DFT results

rev-vdW-DF2 predicts that FePS₃ (space group C2/m, monoclinic) (remark: doubtful: the moment doesn't fit the electron count, so bands are partly filled on this k-mesh) has a largest single-site spin moment (m_max) of 3.090 Bohr magnetons. In experiments on it, the ordered moment is 4.52 μB (monoclinic layered, single crystal, for Fe, 2 K, single-crystal neutron diffraction). PET-OMat-S (machine-learned potential) predicts that a neutral Mo vacancy (next to 6 Te) in MoSeTe (space group P-6m2) (24-atom cell, from the pure elements) (remark: doubtful: it includes the strain energy of another functional's geometry) has a formation enthalpy of 2.63 eV.